PBE0@PBE predicts that the (110) surface of zincblende GeSi (d_slab = 4.0 Å, hydrogen termination) has an electron affinity of 2.21 eV. PBEsol gives a 2D sheet of PbS₂Sn an electron affinity of 3.19 eV. rSCAN predicts that a 2D sheet of molybdenum disulphide (MoS₂) has an electron affinity of 4.19 eV. PBEsol gives the (112̄0) surface of Ge₃Si₂Sn in P3m1 (d_slab = 4.1 Å, hydrogen termination) an electron affinity of 3.04 eV. PBEsol gives the (010) surface of AlBNP in Cm (6.1 Å thick layer) an electron affinity of 3.77 eV. PBE gives the (100) surface of matlockite-type BaFCl in P4/nmm (6.5 Å film) an electron affinity of 1.15 eV. PBE predicts that the (11-20) surface of GaAlPSb in R3m (4.2 Å film) has an electron affinity of 3.71 eV. r²SCAN predicts that the (100) surface of Si₃Sn in Pmn2₁ (d_slab = 6.0 Å, hydrogen termination) has an electron affinity of 3.30 eV. optB88-vdW predicts that the (110) surface of ZnSnSb2 in I-42d (4.4 Å film) has an electron affinity of 4.29 eV. PBE gives the (101̄0) surface of aluminum nitride (AlN) (8.1 Å thick layer) an electron affinity of 3.09 eV. In experiments on AlN (wurtzite, P63mc), the electron affinity is 1.9 eV (298 K). revPBE predicts that the (110) surface of rocksalt calcium telluride in Fm3̄m (20.0 Å thick layer) has an electron affinity of 2.86 eV. In the lab, CaTe (Fm-3m) shows an electron affinity of 3.53 eV (temperature dependence of conductivity and thermionic emission). r²SCAN predicts that the (010) surface of Ga₂InP₃ in Imm2 (17.7 Å thick layer) has an electron affinity of 4.41 eV. optB86b-vdW gives the (010) surface of C₂GeSi₂Sn in Cm (6.9 Å thick layer) an electron affinity of 4.65 eV. HSE06@PBE predicts that a sheet of 3R-WS2 in R3m (4 layers) (remark: doubtful) has an electron affinity of 3.58 eV. LAK gives the (100) surface of NbO₅V in Pmn2₁ (5.6 Å thick layer) an electron affinity of 5.05 eV. LDA predicts that the (110) surface of 3C-silicon carbide in F4̄3m (d_slab = 7.8 Å, hydrogen termination) has an electron affinity of 3.27 eV. optB88-vdW predicts that a 2D sheet of AsGaP₂Se₆ in R3 (2-layer slab) has an electron affinity of 4.58 eV. LDA predicts that the (112̄0) surface of zinc silicon nitride (ZnSiN₂) in P3m1 (6.1 Å thick layer) has an electron affinity of 4.43 eV. PBEsol predicts that the (112̄0) surface of C₂SiZr in R3m (9.9 Å thick layer) has an electron affinity of 2.91 eV. r²SCAN predicts that the (101̄1) surface of lithium zirconium nitride (Li₂ZrN₂) in P3̄m1 (7.5 Å thick layer) has an electron affinity of 2.12 eV. PBE gives the (100) surface of tetragonal hafnia (14.2 Å thick layer) an electron affinity of 1.85 eV. As measured, HfO2 (phase not stated) has an electron affinity of 2.5 eV. MS2 gives a sheet of In5GaSe6 (remark: doubtful) an electron affinity of 4.29 eV. PBE predicts that the (110) surface of O₄SiSn in I4₁/amd (9.3 Å thick layer) has an electron affinity of 6.12 eV. PBEsol gives the (11-20) surface of ZnGeN2 in R3m (8.1 Å film) an electron affinity of 5.16 eV.